{"formula": "TiNbC2", "sg": "R-3m", "case": "(10-10) surface, 5.4 Å film", "xc": "PBE", "E_vac − E_F [eV]": 4.0}
{"formula": "(100) Ag3Cl4Li surface", "sg": "#12", "case": "19.1 Å slab", "xc": "PBE", "CBM depth below vacuum [eV]": 4.4}
{"formula": "spinel nickel chromite", "sg": "#227", "case": "neutral O(i) defect, supercell of 28 atoms", "xc": "PBEsol", "N(E) within ~0.4 eV of E_F [states/eV per atom]": 0.484, "spin polarisation of the electronic states near the Fermi level [%]": 83.91, "cell spin magnetic moment [μ_B]": 14, "highest spin magnetic moment among all atomic sites [μ_B]": 2.623}
{"formula": "(110) NaCl-type barium sulfide surface", "case": "11.2 Å slab", "xc": "PBEsol", "ionization energy [eV]": 3.7, "measured": "BaS (cubic, Fm-3m): ionisation energy 4.9 eV (298 K, photoelectric threshold)"}
{"formula": "alpha-cristobalite germania", "xc": "r2SCAN", "electron band mass [m₀]": 0.45}
{"formula": "(010) GeSi3 surface", "sg": "#9", "case": "10.1 Å layer with hydrogen surface passivation", "xc": "PET-OMAD-S (machine-learned potential)", "γ (relative to bulk and molecular H2) [J m-2]": 0.161}
{"formula": "SeTeW", "sg": "#160", "case": "two-dimensional crystal, 1-layer slab", "xc": "MACE-MPA-0+D3(BJ) (machine-learned potential)", "formation energy from the elements [eV atom⁻¹]": -0.2}
{"formula": "P-gold(I) bromide", "case": "two-dimensional crystal, 4 monolayers", "xc": "PBE+D3", "remark": "doubtful", "m_h* (harmonic average over directions) [m₀]": 0.699}
{"formula": "BiSb3Se3Te3", "sg": "Pm", "case": "sheet, 3 layers", "xc": "PBE+D3", "remark": "doubtful", "ionization energy [eV]": 4.4}
{"formula": "orthorhombic molybdenum(VI) oxide", "case": "two-dimensional crystal, 2 monolayers", "xc": "vdW-DF-cx", "CBM depth below vacuum [eV]": 6.7, "measured": "MoO3 (Pnma): electron affinity 6.4 eV"}
{"formula": "GaInPSb", "sg": "#8", "xc": "r2SCAN", "remark": "doubtful: it includes the strain energy of another functional's geometry", "formation energy from the elements [eV atom⁻¹]": -0.3}
{"formula": "As2SSe2", "sg": "#8", "case": "two-dimensional crystal, 1-layer slab", "xc": "PBE+D3(BJ)", "energy of cleavage [J m-2]": 0.5}
{"formula": "GeO8Si2Sn", "sg": "#5", "xc": "PBE", "remark": "doubtful: it includes the strain energy of another functional's geometry", "formation energy from the elements [eV atom⁻¹]": -2.1}
{"formula": "Al5PAs3Sb", "sg": "R3m", "xc": "B3LYP", "calculated largest spacing between adjacent energy levels near the Fermi level [eV]": 1.738, "calculated energy separation between the highest filled and lowest empty states [eV]": 1.738}
{"formula": "(11-20) Hg5S3Se2 surface", "sg": "#160", "case": "6.4 Å slab", "xc": "LDA", "calculated direct band gap [eV]": 1.059}
{"formula": "wurtzite AlN", "sg": "P63mc", "xc": "PBEsol", "calculated direct band gap [eV]": 3.954, "measured": "band gap 6.28 eV (hexagonal, 0 K)"}
{"formula": "Ag3Au", "sg": "#12", "xc": "PBE", "N(E) within ~0.2 eV of E_F [states/eV per atom]": 0.243}
{"formula": "SnGe5Se2Te4", "sg": "Cm", "case": "C substituting for Ge (site 2 of 5), 20% C", "xc": "r2SCAN+rVV10", "calculated energy separation between the highest filled and lowest empty states [eV]": 0.000}
{"formula": "LAO", "sg": "#140", "case": "neutral La(Al) defect, supercell of 40 atoms", "xc": "PBE", "average outward breathing displacement of the defect's nearest neighbours [angstrom]": 0.266, "maximum host-atom displacement [angstrom]": 0.362}
{"formula": "CoCdAs", "sg": "P4/nmm", "case": "(100) surface, 6.0 Å film", "xc": "MACE-MPA-0 (machine-learned potential)", "surface energy [J m-2]": 0.6}
{"formula": "(110) zinc-blende cadmium telluride surface", "sg": "#216", "case": "9.4 Å slab", "xc": "RPBE+D3", "ionization energy [eV]": 5.2, "measured": "ionisation energy 5.8 eV ((110) face)"}
{"formula": "B3GaP2Sb2", "sg": "#35", "xc": "PBEsol", "density [g/cm3]": 5.093, "mean NN distance [angstrom]": 2.132, "lattice parameter along the a axis [angstrom]": 7.107, "lattice parameter b [angstrom]": 7.254, "unit cell dimension c [angstrom]": 5.155, "avg. distance from P to its 4 NNs [angstrom]": 2.114}
{"formula": "AlGaP2", "sg": "#115", "case": "neutral V(P) defect, supercell of 32 atoms", "xc": "PBE+D3", "remark": "doubtful", "cell spin magnetic moment [μ_B]": 0.478, "highest spin magnetic moment among all atomic sites [μ_B]": 0.126}
{"formula": "AlAsGaP", "sg": "#160", "xc": "LDA", "calculated largest spacing between adjacent energy levels near the Fermi level [eV]": 1.114, "calculated energy separation between the highest filled and lowest empty states [eV]": 1.114}